* spinel ZnGa$_2$O$_4$ [Fd$\bar{3}$m, #227], biaxially strained by +1.5% in the (001) plane, cell otherwise fixed: optB88-vdW computed smallest direct gap 2.606 eV
* hexagonal ZrO, at 15 GPa: r²SCAN relative volume variation -6.067 %
* FeCoSn$_4$ [I422, #97]: PBEsol+DMFT computed energy band gap 0.00 eV
* CoAgSb6 [R-3]: GGA-PBEsol lowest optical phonon frequency at Γ (imaginary shown as negative) 40.98 cm⁻¹
* Ge3Sn2Se2Te3 [C2/m]: HSE volume 27.0 A^3/atom
* BaAu$_3$Ga [I4mm, #107]: WC DOS within ~0.2 eV of E$_F$ 0.452 states/eV per atom
* Ag$_4$Al$_3$ [I4mm, #107], under biaxial strain of +1.2% in the (001) plane: EAM (force field) volume 16.9 A^3/atom
* OsSn$_2$ [I4/mcm, #140], uniaxial [100] strain of +3%: PET-MAD-S 1.6 (machine-learned potential) elastic strain energy 8.895 meV atom⁻¹, uniaxial stress σ (positive in tension) 4.889 GPa
* TaRh [Pmma, #51]: r2SCAN+SOC (remark: doubtful: it includes the strain energy of another functional's geometry) E$_f$ -0.50 eV atom⁻¹
* HTT La$_2$NiO$_4$, sheared by +1.8% between the [100] and [001] axes: vdW-DF-cx (remark: not the ground state) DOS within ~0.2 eV of E$_F$ 0.238 states/eV per atom, spin polarisation of the electronic states near the Fermi level -19.49 %, largest atomic spin magnetic moment 0.659 Bohr magnetons [experiment: unstrained La2NiO4 (phase not stated): ordered moment = 1.68 μB (for Ni, neutron diffraction)]
* Cu$_2$PtNiAl$_4$ [Pmmm, #47]: DFT-LDA DOS within ~0.4 eV of E$_F$ 0.247 states/eV per atom
* Y$_2$Si$_2$O$_7$ [Fd$\bar{3}$m, #227], uniaxial [110] strain of -0.5%: r²SCAN (remark: doubtful) electron effective mass 1.30 mₑ
* ThSi2-type YSi2 [I41/amd]: PET-OMat-S (machine-learned potential) volume 19.3 A^3/atom [experiment: YSi2 (P6/mmm): volume = 17.53 Å³/atom (diffraction)]
* CoCu$_3$Sn$_4$ [P$\bar{3}$m1, #164]: MACE-MPA-0 (machine-learned potential) incompressibility 81 GPa
* TlMgSbBr$_6$ [P312, #149], at 0.5 GPa: HSE relative volume variation -3.421 %
* ordered In$_{0.6}$Ga$_{0.4}$Sb [I$\bar{4}$m2, #119]: HSE computed smallest direct gap 0.310 eV
* ScB$_6$As$_7$ [R3, #146], constrained to the AlB$_6$As$_7$ lattice: GGA-PBEsol computed smallest direct gap 1.393 eV
* COTe [R3m, #160]: HSE06+D3 (remark: doubtful: the differences between the cells may be largely numerical noise or rounding; without LO-TO splitting) ω$_{max}$(Γ) 2035 cm⁻¹
* Nb$_2$W$_2$S$_7$Se [P3m1, #156]: rev-vdW-DF2 volume 18.9 A^3/atom
* NaTiSe$_4$ [P2$_1$/c, #14], under biaxial strain of +2% in the (010) plane: HSE largest Na–ligand distance in the first coordination shell 3.629 angstrom, strain perpendicular to the (010) plane -1.585 %
* MoOBr2 [C2/m]: r2SCAN+rVV10 lattice parameter a 13.85 angstrom, b-axis lattice constant 3.766 angstrom, c-axis lattice parameter 6.821 angstrom, density ρ 5.263 g cm⁻³, mean nearest-neighbor separation 2.234 angstrom, β angle of the conventional unit cell 105.4 deg
* CaSe$_2$ [C2/c, #15]: optB88-vdW Hill-averaged shear modulus G$_H$ 20.54 GPa, Young's modulus E in the Hill approximation 53.56 GPa, Poisson's ratio (Voigt–Reuss–Hill average) 0.304, isotropic aggregate V$_P$ 4.160 km/s, transverse elastic wave velocity in the polycrystal 2.208 km/s
* NaHfPO$_5$ [C2/c, #15]: SevenNet-0+D3(BJ) (machine-learned potential) incompressibility 78 GPa
* PbSi6C3Ge4 [Imm2]: GGA-PBEsol computed energy band gap 0.00 eV